DFT results

Formula & Space group & Case & Theory & Volume [Å³/atom] & experiment \\
\hline
L12 MnPd3 & Pm-3m & - & r2SCAN & 14.8 & MnPd3 (I4/mmm): volume = 14.83 Å³/atom (diffraction) \\
tetragonal Al2GeS & I-42d, No. 122 & - & r2SCAN & 21.9 & - \\
hexagonal LaHf3N4 & P6_3/mmc, No. 194 & - & r2SCAN & 12.9 & - \\
La3Al5O12 garnet & - & - & HSE06 & 11.9 & - \\
Ca2Pb & Pnma & - & r2SCAN & 32.6 & - \\
Pa3Ge & Pm-3m & - & r2SCAN & 22.4 & - \\
orthorhombic Ho2Cu2Sn & Cmmm, No. 65 & - & r2SCAN & 20.8 & - \\
SrCuTeF & P21/m & no spin & r2SCAN & 20.7 & - \\
ferroelectric LiNbO3 & R3c, No. 161 & - & r2SCAN & 10.6 & volume = 10.62 Å³/atom (293 K, diffraction) \\
monoclinic MnFe3Ga & P2_1/m, No. 11 & - & r2SCAN & 12.6 & - \\
monoclinic Sr3Ge4P6 & P2_1/m, No. 11 & - & r2SCAN & 23.8 & - \\
hexagonal Ti3Rh2In3 & P-62m, No. 189 & - & r2SCAN & 17.6 & - \\